{"compound": "Al3Co2Fe3", "space_group": "R3m", "method": "DFT (PBEsol)", "density of states N(E) averaged over approximately EF ± 0.2 eV [states/eV per atom]": 0.704, "spin polarisation in the vicinity of the Fermi level [%]": 30.02, "max. atomic spin moment ms [μB]": 2.400}
{"compound": "K4Ge4As2SbP", "space_group": "Cm", "method": "HSE06 hybrid DFT", "calculated band gap [eV]": 0.8}
{"compound": "Ba2LaO6Ta", "space_group": "R-3", "method": "vdW-DF-C09", "E_f [eV/atom]": -3.4}
{"compound": "ordered Ta0.5Nb0.5PtSe3Te", "space_group": "P3m1", "method": "rVV10", "density of states N(E) averaged over approximately EF ± 0.4 eV [states/eV per atom]": 0.402}
{"compound": "Ti4MoSi3", "space_group": "Cmmm", "method": "PET-OMAD-S (machine-learned potential)", "E_f [eV/atom]": -0.6}
{"compound": "ordered Ba0.75Sr0.25PdTe", "space_group": "C2", "system": "(010)-plane biaxial strain: -0.75%", "method": "DFT (PBEsol)", "atomic volume [Å³/atom]": 28}
{"compound": "CoHf2N2", "space_group": "I4/mmm", "method": "DFT (PBEsol)", "density of states N(E) averaged over approximately EF ± 0.2 eV [states/eV per atom]": 0.363, "spin polarisation in the vicinity of the Fermi level [%]": -14.99}
{"compound": "IrMo8", "space_group": "I4/mmm", "method": "DFT (PBEsol)", "density of states N(E) averaged over approximately EF ± 0.2 eV [states/eV per atom]": 1.000}
{"compound": "As3ScSe4Te2", "space_group": "Cm", "method": "r2SCAN+D3(BJ)", "average electron effective mass [m₀]": 0.28}
{"compound": "ordered Zr0.5Ti0.5O2", "space_group": "P2/c", "experiment": "Zr0.5Ti0.5O2 (alloy, Pbcn): band gap 3.65 eV (diffuse reflectance at room temperature)", "method": "HSE06 hybrid DFT", "calculated band gap [eV]": 4.7}
{"compound": "Ga4La2ScY", "space_group": "P4/mmm", "method": "PET-OMAD-S (machine-learned potential)", "minimum optical phonon frequency ω_min at the Γ point (imaginary modes negative) [cm^-1]": 29.50}
{"compound": "Cd2SSe2Zn", "space_group": "Cmc2_1", "method": "DFT (PBEsol)", "atomic volume [Å³/atom]": 25}
{"compound": "Au4Pd3Sc2", "space_group": "C2/m", "method": "r2SCAN meta-GGA", "density of states N(E) averaged over approximately EF ± 0.2 eV [states/eV per atom]": 0.476}
{"compound": "ordered Hf0.8Zr0.2SSe", "space_group": "P3m1", "method": "EV93", "average electron effective mass [m₀]": 0.70}
{"compound": "AlGa4NP4", "space_group": "R3m", "method": "r2SCAN meta-GGA", "atomic volume [Å³/atom]": 18}
{"compound": "ordered Hf0.5Ti0.5NbO4", "space_group": "P2/m", "method": "vdW-DF2", "reflectance R at λ = 589 nm [%]": 9.050, "optical constant n at 589 nm": 1.860, "optical extinction coefficient at a wavelength of 589 nm": 0.028, "optical constant n at 193 nm": 2.112, "optical extinction coefficient at a wavelength of 193 nm": 0.856}
{"compound": "α-titanium aluminum carbide 312", "system": "shear strain of +4.5% between the [1-100] and [0001] directions", "experiment": "unstrained Ti3AlC2 (MAX phase, P63/mmc): band gap 0 eV (a metal, no gap)", "method": "HSE06 hybrid DFT", "calculated band gap [eV]": 0.0}
{"compound": "CrPt4AuP", "space_group": "P4/mmm", "method": "r2SCAN meta-GGA", "minimum optical phonon frequency ω_min at the Γ point (imaginary modes negative) [cm^-1]": 55.15}
{"compound": "AgPAsN", "space_group": "I212121", "method": "DFT (PBEsol)", "atomic volume [Å³/atom]": 16}
{"compound": "IrSb2Zr6", "space_group": "P-62m", "method": "r2SCAN meta-GGA", "E_f [eV/atom]": -0.8}
{"compound": "MnNiZn2", "space_group": "I4/mmm", "system": "at 3 gigapascals", "method": "SevenNet-l3i5 (machine-learned potential)", "VRH shear modulus G [GPa]": 42.40, "isotropic Young's modulus in the Voigt–Reuss–Hill (VRH) scheme [GPa]": 116.5, "elastic stiffness constant C11 [GPa]": 199.1, "elastic stiffness constant C12 [GPa]": 141.2, "elastic stiffness constant C13 [GPa]": 140.7, "elastic stiffness constant C33 [GPa]": 158.5}
{"compound": "PtNO2F6", "space_group": "Cmmm", "system": "+1.6% uniaxial strain along [010], other dimensions held", "method": "rev-vdW-DF2", "density of states N(E) averaged over approximately EF ± 0.2 eV [states/eV per atom]": 0.715, "spin polarisation in the vicinity of the Fermi level [%]": -72.11, "max. atomic spin moment ms [μB]": 0.456, "E_strain [meV/atom]": -0.159, "uniaxial stress σ (positive in tension) [GPa]": 0.704}
{"compound": "AuF6Ru", "space_group": "R-3m", "method": "MGGAC", "magnetic moment per atom [μB per atom]": 0.4}
{"compound": "Mo2TaTe8W", "space_group": "Imm2", "method": "rVV10", "density ρ [g/cm3]": 8.021, "⟨dNN⟩ [Å]": 2.774, "cell length a [Å]": 3.649, "lattice constant b [Å]": 28.37, "cell parameter along the c axis [Å]": 6.309, "average distance from the Mo site to its 6 nearest neighbors [Å]": 2.772}